DFT results

According to PET-OMAD-S (machine-learned potential), ZrTaCSn (space group #164) (remark: without LO-TO splitting) has a highest phonon wavenumber at q = 0 (without LO–TO splitting) of 639 1/cm.

At the r²SCAN+D3(BJ)-ATM level, Ta₅NbC₃Se₆ (space group #8) shows a formation enthalpy of -0.93 eV per atom.

At the r2SCAN level, a neutral Ir-on-Mg antisite (next to 3 Ir and 5 Rh) in Mg4IrRh3 (space group R-3m) (32-atom cell, from the pure elements) shows a formation energy of 0.84 eV.

According to PBEsol, Rb₂PtC₆N₆ (space group #162) has a mean atomic volume of 23.2 Å^3/atom.

At the r2SCAN level, a Cl atom occupying an O lattice site in NiC₄N₂H₈O₄ (space group #12) (1 out of 8) (remark: doubtful: it includes the strain energy of another functional's geometry) shows a substitution energy E_sub of 3.09 eV.

According to PBEsol, the (100) surface of Cd2HgS2Te (space group Imm2) (12.9 Å film) has a calculated E_gap of 1.04 eV.

At the r2SCAN level, La₂VAsO₈ (space group #119) shows a calculated E_gap of 3.86 eV.

At the optPBE-vdW level, Hf₃FePt₁₂ (space group #123) shows a near-Fermi-level density of states (DOS, window half-width ≈ 0.4 eV) of 0.533 states/eV per atom, a spin polarization near the Fermi level of -29.32 % and a largest on-site spin moment of 3.354 μ_B.

According to r2SCAN, a neutral As vacancy in LiBeAs (space group #186) (supercell of 72 atoms) has a calculated maximum gap around the Fermi energy of 0.906 eV and a calculated highest occupied to lowest unoccupied eigenvalue gap of 0.116 eV.

Measurements on undoped K2HN3C3O3 (Cmcm) find an optical gap of 4.94 eV (UV absorption cut-off edge). According to r²SCAN+rVV10, neutral interstitial H in K₂HN₃C₃O₃ (space group #63) (supercell of 24 atoms) has a calculated maximum gap around the Fermi energy of 3.692 eV and a calculated highest occupied to lowest unoccupied eigenvalue gap of 1.103 eV.

At the PBEsol level, Nb₅In₂ (space group #12) shows a near-Fermi-level density of states (DOS, window half-width ≈ 0.2 eV) of 0.896 states/eV per atom.

At the r²SCAN+SOC level, a Sb atom occupying a Hf lattice site in B1 HfN (1 out of 27) shows a substitution energy E_sub of 7.71 eV.

At the PBEsol level, a RhPt(100) slab (space group #129) (10.9 Å thick film) shows a near-Fermi-level density of states (DOS, window half-width ≈ 0.2 eV) of 1.775 states/eV per atom.

At the r2SCAN level, Pd₂In (space group #62) shows an a-axis lattice constant of 5.674 Å, a length of lattice vector b of 4.222 Å, a unit cell dimension c of 8.274 Å, a calculated density of 10.98 g cm⁻³, a mean nearest-neighbour (NN) spacing of 2.727 Å and a minimum interatomic distance of 2.715 Å.

At the r2SCAN level, a neutral Rh vacancy in LaRhC₂ (space group #76) (supercell of 32 atoms) shows a mean outward NN displacement Δr around the defect of 0.065 Å and a maximum host-atom displacement of 0.175 Å.

According to vdW-DF2, ordered Sn₀.₀₆₂₅Ge₀.₅₆₂₅Si₀.₃₇₅ (space group #160) has a calculated highest occupied to lowest unoccupied eigenvalue gap of 0.088 eV.

According to HISS, a Sc₄SbTe₃(100) slab (space group #139) (14.5 Å thick film) (remark: doubtful: it includes the strain energy of another functional's geometry) has a surface energy γ of 0.37 J m-2.

At the r2SCAN level, a V₂AlC(112̄0) slab (space group #160) (7.2 Å thick film) shows a near-Fermi-level density of states (DOS, window half-width ≈ 0.2 eV) of 0.570 states/eV per atom.

At the r²SCAN+rVV10 level, a LuNiAl₂(001) slab (space group #63) (16.9 Å thick film) shows a near-Fermi-level density of states (DOS, window half-width ≈ 0.2 eV) of 0.483 states/eV per atom.

At the PBEsol level, an IrGe₂(110) slab (space group #225) (12.5 Å thick film) shows a calculated E_gap of 0.00 eV.

At the HSEsol+SOC level, a ScZrIn(101̄0) slab (space group #194) (13.0 Å thick film) (remark: doubtful: the cells may differ in a second way, such as a distortion that only some of them made, so their differences needn't come from the stated change) shows a near-Fermi-level density of states (DOS, window half-width ≈ 0.2 eV) of 1.013 states/eV per atom.

According to HSE12, Hf₃S₅Te (space group #157) has a calculated E_gap of 1.72 eV.

At the PET-OMAD-S (machine-learned potential) level, Ta2Rh (space group I4/mcm) shows a modulus of rigidity (Hill average) of 54.61 GPa, a Young's modulus E in the Hill approximation of 151.2 GPa, an elastic stiffness constant C11 of 304.4 GPa, an elastic stiffness constant C12 of 193.9 GPa, an elastic stiffness constant C13 of 154.3 GPa and an elastic stiffness constant C33 of 355.1 GPa.

At the HSE06 level, a Sc atom occupying a Hf lattice site in HfNi₂Cu (space group #139) (1 out of 8) (remark: doubtful: it includes the strain energy of another functional's geometry) shows a substitution energy E_sub of 0.06 eV.

At the SCAN level, the (100) surface of Mg3SSe2 (space group Immm) (9.5 Å film) shows a CBM depth below vacuum of 3.55 eV.

According to r2SCAN, a thin film exposing the (0001) face of Co₂Se₃ (approximately 10 Å thick, with Cr on the outermost Co sites) has a net spin moment of 0.32 μB per atom.

At the r2SCAN level, neutral Cu at an interstitial site in TlIrCrO₆ (space group #149) (supercell of 27 atoms) (remark: doubtful) shows a near-Fermi-level density of states (DOS, window half-width ≈ 0.4 eV) of 0.369 states/eV per atom, a spin polarization near the Fermi level of 78.51 %, a M_tot per cell of 1 μ_B and a largest on-site spin moment of 2.202 μ_B.

At the LDA level, an ordered AlP₀.₇₅As₀.₂₅(112̄0) slab (space group #156) (3.9 Å thick film) shows a CBM depth below vacuum of 3.97 eV.

At the r2SCAN level, an Au atom occupying a Zr lattice site in Ruddlesden-Popper Ba₂ZrO₄ (1 out of 5) shows an a-axis lattice constant of 4.201 Å, a unit cell dimension c of 13.37 Å, an average bond length at the dopant site (6 nearest neighbors) of 2.109 Å and a volumetric strain based on volume per atom of -0.608 %.

At the optB88-vdW level, a Sc₄Ir₂Rh(0001) slab (space group #166) (7.3 Å thick film) shows a near-Fermi-level density of states (DOS, window half-width ≈ 0.2 eV) of 0.577 states/eV per atom.

According to HSE06, the (11-20) surface of SrNi2F6 (space group P-31m) (7.8 Å film) has a CBM depth below vacuum of 2.87 eV.

According to HSE06, the (010) surface of BaCaZn (space group C2/m) (4.4 Å film) has a vacuum work function of 2.46 eV.